Calculated properties

Calculations on Lu2CoRu5B4 (Cmmm) with MACE-MPA-0 (machine-learned potential) yield an atomic volume of 13 A^3/atom. With PBE+D3(BJ), we obtain for a Cr substitutional on Mo (site 2 of 2) in WMo<sub>3</sub>S<sub>8</sub> (No. 8) (1 in 6) (remark: doubtful: it relaxed to a cell whose proportions differ from the given one's by over 8%) a theoretical widest DOS gap near the Fermi level E<sub>F</sub> of 0.686 eV and a theoretical energy of the lowest unoccupied state relative to the highest occupied state of 0.686 eV. With SevenNet-l3i5 (machine-learned potential), we obtain for PtAu (P4/mmm) an incompressibility of 194 GPa. With DFT-PBE, we obtain for a neutral Al-on-Ru antisite in Ru2RhNiAl4 (R-3m) (32-atom cell) a mean radial shift ⟨Δr⟩ of the defect's first neighbours (negative if inward) of 0.023 angstrom and a largest host-atom relaxation distance of 0.193 angstrom. Calculations on HfZrCN (No. 160) with DFT-PBE yield an a-axis lattice constant of 3.269 angstrom and a c-axis lattice parameter of 16.04 angstrom. With DFT (r2SCAN), we obtain for a Bi substitutional on Ti in Mg<sub>2</sub>TiGeO<sub>6</sub> (No. 146) (1 in 4) (remark: doubtful: it includes the strain energy of another functional's geometry) a substitution energy of 8.0 eV. With MACE-MPA-0 (machine-learned potential), we obtain for a nanosheet of CdSnS<sub>3</sub> (No. 160) (1 layer) (remark: doubtful: it includes the strain energy of another functional's geometry) a formation energy per atom of -0.3 eV per atom. Calculations on As substituting for Si (site 2 of 4) in Hf4Ti4Si5 (Cmmm) (1 in 10) with DFT-PBE yield an a-axis lattice constant of 8.084 angstrom, a unit-cell edge length b of 8.767 angstrom, a c-axis lattice parameter of 6.778 angstrom, an average nearest-neighbor distance at the 8-coordinate dopant site of 2.696 angstrom and a volume change per atom of 0.192 %. Calculations on a thin film exposing the (110) face of InSb (about 11 Å thick) with PBE0@PBE yield an ionization potential of 5.1 eV. With optB88-vdW, we obtain for a neutral Au antisite on the In site (11-fold site) in RbAu<sub>4</sub>In<sub>6</sub> (No. 187) (33-atom cell) (remark: doubtful) an average DOS within approximately ±0.4 eV of the Fermi level of 0.323 states/eV per atom. Calculations on W<sub>2</sub>S<sub>5</sub>O (No. 139) with DFT (LDA) yield a polycrystalline shear modulus in the Voigt-Reuss-Hill approximation of 47.16 GPa, an E<sub>VRH</sub> of 126.4 GPa, a highest zone-center phonon frequency of the computed cell of 685.8 cm⁻¹ and a Poisson's ratio (Voigt–Reuss–Hill average) of 0.340. Calculations on Ba<sub>2</sub>HfTaO<sub>6</sub> (No. 123) with DFT (LDA) yield an average DOS within approximately ±0.4 eV of the Fermi level of 0.188 states/eV per atom. With SevenNet-l3i5+D3(BJ) (machine-learned potential), we obtain for a W substitutional on Mo (next to 6 Se) in Mo<sub>2</sub>SSe<sub>3</sub> (No. 156) (1 in 8) a substitution energy of 0.4 eV. With DFT-PBE, we obtain for a (11-20)-oriented surface of wurtzite AlAs (No. 186) (10.0 Å film) an EA of 3.9 eV. Experiment gives AlAs (F-43m) an electron affinity of 3.5 eV (300 K). With DFT (LDA), we obtain for RbC<sub>8</sub> (No. 191) (remark: without LO-TO splitting) a maximum zone-center phonon frequency (no LO-TO splitting) of 1417 cm⁻¹. Measurements on RbC8 (Fddd) find a highest zone-centre phonon of 1490 cm⁻¹ (4 K, Raman). With DFT-PBEsol, we obtain for SnSi<sub>2</sub>C<sub>3</sub> (No. 36) a mean nearest-neighbour (NN) distance of tin for a coordination number of 4 of 2.173 angstrom. With PET-OMat-S (machine-learned potential), we obtain for In<sub>2</sub>GaPAs<sub>2</sub> (No. 156) an atomic volume of 27 A^3/atom. Calculations on a sheet of AlSb (R-3m) (2 layers) with DFT (LDA) yield an average DOS within approximately ±0.2 eV of the Fermi level of 0.460 states/eV per atom. Calculations on a P substitutional on S (next to 1 Mg and 3 Zn) in MgCdZn<sub>2</sub>S<sub>4</sub> (No. 160) (25% P) with DFT (r2SCAN) yield a theoretical widest DOS gap near the Fermi level E<sub>F</sub> of 1.016 eV and a theoretical energy of the lowest unoccupied state relative to the highest occupied state of 0.000 eV. With DFT-PBEsol, we obtain for a neutral Sc-on-Ga antisite (site 2 of 2) in ScGa2AlO6 (Cm) (30-atom cell) a mean radial shift ⟨Δr⟩ of the defect's first neighbours (negative if inward) of 0.058 angstrom and a largest host-atom relaxation distance of 0.171 angstrom. Calculations on a (110)-oriented surface of zinc-blende SiGe (15.7 Å film, hydrogen-capped) with DFT (LDA) yield a theoretical bandgap of 0.8 eV. Experimentally, Si0.5Ge0.5 (alloy, amorphous) has an optical gap of 1.45 eV (film, hydrogenated a-Si,Ge:H, about 50 at.% Ge, glow discharge, Tauc plot). With DFT-PBE, we obtain for AgSb (P4/mmm) (remark: doubtful: the cell and its end members may not have kept one structure) a mixing energy relative to Ag and Sb in the Fm-3m structure of -2.823 meV/atom. With DFT (r2SCAN), we obtain for a (010)-oriented surface of TiIrSi<sub>2</sub> (No. 11) (8.0 Å film) an average DOS within approximately ±0.2 eV of the Fermi level of 0.572 states/eV per atom. With rev-vdW-DF2, we obtain for Ge2BiSb3Te8 (Pm) an a-axis lattice constant of 7.461 angstrom, a unit-cell edge length b of 4.297 angstrom, a c-axis lattice parameter of 14.00 angstrom, a calculated density of 6.542 g/cm³, an average distance from each atom to its closest neighbor of 2.997 angstrom and a cell angle beta (conventional cell) of 100.3 degrees.